compound & symmetry & system & method & remark & average volume per atom [Å³/atom] & measured \\
\hline
ordered W$_{0.75}$Mo$_{0.25}$O$_3$ & P4/mmm & +1.2% biaxial strain in the (110) plane & DFT-r2SCAN & - & 14 & - \\
Mn$_5$Si$_3$ & P6$_3$/mcm & -1.5% biaxial strain in the (0001) plane & DFT-r2SCAN & - & 11 & unstrained Mn5Si3 (P63/mcm): volume 12.38 Å³/atom (diffraction) \\
Ge$_6$NbTa$_2$ & C222 & - & PET-OMat-S (machine-learned potential) & - & 16 & - \\
GeMn$_2$O$_4$ & Fd$\bar{3}$m & - & SevenNet-l3i5 (machine-learned potential) & not the ground state & 12 & - \\
Nb2O5 & Pbam & - & SevenNet-l3i5 (machine-learned potential) & doubtful: it relaxed to a cell whose proportions differ from the given one's by over 8% & 19 & Nb2O5 (C2/c): volume 11.91 Å³/atom (diffraction) \\
BiRuO3 & R3c & - & DFT-r2SCAN & - & 12 & - \\
ScGaN2 & R-3m & - & PW91 & - & 11 & - \\
Hf$_3$MoN$_6$Ti$_2$ & Pm & -2.4% biaxial strain in the (010) plane & MACE-MPA-0 (machine-learned potential) & - & 11 & - \\
CoPtSi$_2$ & Pm & at 6 GPa & DFT-PBEsol & - & 13 & - \\
AlSbV$_2$Y$_2$ & Amm2 & - & DFT-PBEsol & not the ground state & 21 & - \\
ordered Sc$_{0.5}$Al$_{0.5}$N & P4/mmm & - & DFT-PBEsol & - & 10 & - \\
titania & P3$_2$21 & +1.6% uniaxial strain along [1-100] & DFT-r2SCAN & - & 20 & unstrained TiO2 (P42/mnm): volume 10.41 Å³/atom (diffraction) \\
C$_7$Sn & Cm & - & DFT-r2SCAN & - & 10 & - \\
elemental gallium-II & I$\bar{4}$3d & - & DFT-r2SCAN & - & 18 & Ga (Cmcm): volume 18.68 Å³/atom (257 K, diffraction) \\
Al$_2$GaP$_3$ & Imm2 & - & DFT-PBEsol & - & 20 & - \\
Ge3As4 & P31c & - & DFT-r2SCAN & - & 25 & - \\